BEEF-vdW gives CuLaOTe in P4/nmm, No. 129 a formation energy per atom of -1.91 eV per atom.
PBEsol gives CdCs2Ge3Se8 in P212121, No. 19 a formation energy per atom of -0.61 eV per atom.
HSEsol predicts that BaIn2O4 in P21/c has a formation energy per atom of -2.02 eV per atom.
vdW-DF3-opt2 gives ZrS3 in P21/m, No. 11 a formation energy per atom of -1.34 eV per atom. In the lab, it shows a formation enthalpy of -619.8 kJ/mol (powder, assessed value from Chemical Thermodynamics of Zirconium).